Formula & Space group & Case & Theory & Remark & Result & measured \\
\hline
GaInZn2MgO6 & No. 6 & biaxially strained by +1% in the (001) plane & PBEsol & - & volume 12 Å³/atom & - \\
CoNiSi2 & Pmc21 & +0.5% biaxial strain in the (001) plane & r2SCAN & - & lattice constant a 3.133 Å; lattice constant b 5.803 Å; lattice constant c 5.160 Å; density 6.152 g/cm³; mean distance to the nearest neighbour 2.262 Å; shortest distance from Si to its first shell of neighbours 2.247 Å & - \\
Al6Ga2Mn & No. 189 & - & HSE06 & - & lowest optical phonon at the zone centre (negative if imaginary) 84.60 cm⁻¹ & - \\
Co2N & No. 60 & - & PBEsol+DMFT & - & largest lasting moment of a d shell in the paramagnet 0.300 μB; largest instantaneous moment of a d shell 1.542 μB; mass enhancement of the quasiparticles 1.631 & - \\
Bi5Ir5Ta4 & No. 82 & in the Ta4Ir5Sb5 lattice & r2SCAN & - & mean electron mass 0.68 m_e & - \\
AlSe & - & sheet, -1% biaxial strain in its plane & HSE06@PBE & - & electron affinity 3.6 eV & - \\
GeSe2 & No. 205 & - & vdW-DF3-opt1 & - & density of states within about 0.4 eV of the Fermi level 0.368 states/eV per atom; energy relative to the P41212 structure 52.24 meV/atom & - \\
NbAu3S2Se2 & No. 35 & - & r2SCAN & - & volume 27 Å³/atom & - \\
alpha-tetrathiafulvalene (C6H4S4) & P21/c & - & mBEEF & doubtful: it includes the strain energy of another functional's geometry & energy of formation 0.1 eV/atom & formation enthalpy = 290.8 kJ/mol, or 0.2153 eV/atom (from the enthalpy of combustion) \\
RhPtMnHf & No. 216 & - & LDA & doubtful: it includes the strain energy of another functional's geometry & energy of formation -0.5 eV/atom & - \\
IrMn3 & No. 223 & - & r2SCAN & not the ground state & net moment 3.0 μB/atom & - \\
chalcopyrite AlCuS2 & No. 122 & - & HSE06 & - & mean electron mass 0.23 m_e & electron mass = 0.12 m_e (single crystal, exciton reflectivity analysis) \\
corundum-type V2O3 & R-3c & +3% uniaxial strain along [11-20], other dimensions held & r2SCAN & - & density of states within about 0.2 eV of the Fermi level 0.493 states/eV per atom; spin polarisation near the Fermi level 100 %; largest spin moment on one atom 1.911 μB; energy relative to the unstrained cell 6.858 meV/atom; uniaxial stress, positive in tension 8.167 GPa & unstrained V2O3 (R-3c): ordered moment = 1.2 μB (for V) \\
Ti5NbC2 & Pm & - & PBEsol & - & energy of formation -0.4 eV/atom & - \\
SiGe & No. 119 & in the SiSn lattice & r2SCAN & - & mean distance to the nearest neighbour 2.766 Å; mean distance from the Ge site to its 6 nearest neighbours 2.860 Å & - \\
TaSeS & No. 160 & R3m atomic arrangement with 15% mixed pairs & LDA & - & density of states within about 0.4 eV of the Fermi level 0.666 states/eV per atom & - \\